Simulation summary

According to DFT-LDA, Ru2Co2Cu3Al7 [P4mm] has a N(E) within ~0.4 eV of EF of 0.414 states/eV per atom and a max. atomic spin moment ms of 0.002 Bohr magnetons.
According to GGA-PBEsol, CuTlO2 [R-3m] has a crystal density of 10.32 g cm⁻³, an avg. NN distance rNN of 2.232 Å, an a-axis length of 3.247 Å, a c of 15.86 Å and an average of the 6 shortest interatomic distances from the Cu site of 2.161 Å.
According to HSE, KMgSb [P4/nmm] has a calculated VBM–CBM gap of 1.97 eV.
At the r²SCAN level, TiC (titanium carbide) [P63mc] shows a calculated VBM–CBM gap of 0.34 eV.
According to rSCAN, K2PdC2 [P-3m1] ([0001] axis strained uniaxially by +1.2%) has a V/N of 23.7 Å³/atom.
At the rigid-ion Morse (force field) level, Ca2ZrTiO6 [P4mm] (remark: doubtful: it relaxed to a cell whose proportions differ from the given one's by over 8%) shows a compression modulus of 154 GPa.
At the optB88-vdW level, GeO (germanium monoxide) [P4/nmm] (remark: doubtful: the cell is unstable against strain in DFT) shows a stiffness matrix element C11 of 97.52 GPa, a stiffness matrix element C12 of 116.9 GPa, a stiffness matrix element C13 of 19.27 GPa, a stiffness matrix element C33 of 49.33 GPa and a stiffness matrix element C44 of 28.86 GPa.
At the GGA-PBE level, Zr2CN [P4/mmm] shows a V/N of 12.6 Å³/atom.
At the GGA-PBE level, Nb2Mo2GeSi7 [P4mm] shows a formation energy of -0.44 eV/atom.
At the revTPSS level, ZrSi3O8 [C2/m] shows a formation energy of -2.77 eV/atom.
At the PBE0@PBE level, LuBiAl2O6 [Fm-3m] (at 6 GPa) shows a calculated lowest direct band-gap energy E_dir of 4.862 eV.
At the PET-MAD-S 1.6 (machine-learned potential) level, β-quartz GeO2 [P6222] shows a V/N of 16.4 Å³/atom. In experiments on GeO2 (P42/mnm), the volume is 9.21 Å³/atom (diffraction).
According to GGA-PBEsol, Zr4ZnAlC2 [P-6m2] has a N(E) within ~0.2 eV of EF of 0.650 states/eV per atom.
According to PBEsol0, LuAg2GaO4 [P-1] (P-1 configuration) (remark: doubtful: it includes the strain energy of another functional's geometry) has an energy relative to the C2/m ordering of -14.72 meV/atom.
At the GGA-PBE level, WAl5 [P6322] shows a formation energy of -0.15 eV/atom.
According to GGA-PBEsol, Ni3Cd3Se4 [Pm] has a formation energy of -0.21 eV/atom.